Within HSEsol, tetragonal Zn2SiTe4 (I-42m) is found to have a volume per atom of 29.6 Å³ per atom. monoclinic Sr3CaTi4O12 (C2) was studied in r2SCAN+rVV10, where its volume per atom equals 11.7 Å³ per atom. CdBeSe2 (I-42d) was studied in r²SCAN, where its volume per atom equals 22.2 Å³ per atom. Within r²SCAN, hexagonal ScInO3 (P63cm) is found to have a volume per atom of 12.6 Å³ per atom. monoclinic Pr3Nd2Te6 (C2/m) was studied in rev-vdW-DF2, where its volume per atom equals 34.0 Å³ per atom. cubic C5N4 (I-43m) was studied in HSE06, where its volume per atom equals 18.2 Å³ per atom. monoclinic Ca3YMn3O3(BO3)4 (Pm) was studied in r2SCAN+U, where its volume per atom equals 11.0 Å³ per atom. hexagonal LaAg2Al3 (P6/mmm) was studied in r²SCAN, where its volume per atom equals 19.9 Å³ per atom. NaCl-type ZnS was studied in r²SCAN, where its volume per atom equals 16.2 Å³ per atom. Measurements on ZnS (4-layer polytype, P63mc) find a volume of 19.81 Å³/atom (diffraction). Within r2SCAN+U, monoclinic SrLaMnTaO6 (Pc) is found to have a volume per atom of 13.3 Å³ per atom. Within HSE06, rhombohedral Li7TaO6 (R3) is found to have a volume per atom of 9.1 Å³ per atom. Within r²SCAN, SrTa2N4 (Cmcm) is found to have a volume per atom of 12.5 Å³ per atom. Within r²SCAN, Na4IrO4 (I4/m) is found to have a volume per atom of 13.2 Å³ per atom. Cr2AlC MAX phase was studied in r²SCAN, where its volume per atom equals 11.3 Å³ per atom. Within r²SCAN, orthorhombic Tb2Pt3Al5 (Cmc21) is found to have a volume per atom of 18.1 Å³ per atom. Within r2SCAN+rVV10, orthorhombic Na3Cd11 (Immm) is found to have a volume per atom of 24.1 Å³ per atom.